Computed values

Pd$_2$Pt$_6$Ga intermetallic (Imm2, no. 44) by DFT-r2SCAN => average volume per atom 15 A^3/atom
Nb$_2$Co$_2$GeTi (Pmc2$_1$, no. 26) by MACE-MPA-0 (machine-learned potential) => average volume per atom 15 A^3/atom
nickel chromium tantalum oxide Ni$_2$CrTaO$_6$ (R3, no. 146) by DD-RSH-CAM => largest local spin magnetic moment μ$_{spin}$ 2.636 μ_B
AgAlS2 (P42/m) by DFT-r2SCAN => average volume per atom 27 A^3/atom; vs experimental value: AgAlS2 (P3m1): volume 18.14 Å³/atom (diffraction)
calcium lanthanum rhodium oxide CaLa$_2$RhO$_6$ (R$\bar{3}$, no. 148), -1.5% biaxial strain in the (0001) plane by DFT-PBEsol (remark: doubtful: the average over energy may be far from the value at the Fermi level itself, and can even change the other way) => D(E) averaged from about 0.2 eV below to about 0.2 eV above E$_F$ 0.534 states/eV per atom
silver lithium iridium hydride AgLi$_2$IrH$_6$ (P$\bar{3}$m1, no. 164) by SevenNet-0 (machine-learned potential) => average volume per atom 11 A^3/atom
Al$_2$Ni$_4$IrRuC (P4/mmm, no. 123), +3.6% uniaxial strain along [110], other dimensions held by PBEsol+DMFT => long-time d-shell moment in the paramagnet (maximum over sites) 0.146 μ_B, maximum short-time (τ = 0) d-shell moment 1.499 μ_B, quasiparticle mass enhancement 1.337
stannite Cu2ZnSiTe4 (I-42m), +3% uniaxial strain along [110] by DFT-HSE06 => computed band gap E$_g$ 0.9 eV; vs experimental value: unstrained Cu2ZnSiTe4 (stannite, I-42m): band gap 1.47 eV (300 K, direct)
titanium iridium germanide TiIrGe (Pnma, no. 62) by DFT-r2SCAN => computed band gap E$_g$ 0.0 eV; vs experimental value: band gap 0 eV (a metal, no gap)
scandium chromium nitride Sc$_3$CrN$_4$ (P2/c, no. 13) by DFT-r2SCAN => average volume per atom 11 A^3/atom
Ga$_2$MnSbO$_8$ (Cmmm, no. 65), at 20 GPa by r²SCAN+rVV10 => net magnetic moment μ 0.2 μ_B/atom
Ir$_3$Pd intermetallic (Pmmn, no. 59) by DFT-r2SCAN => θ$_D$ from the mean sound velocity 320.1 K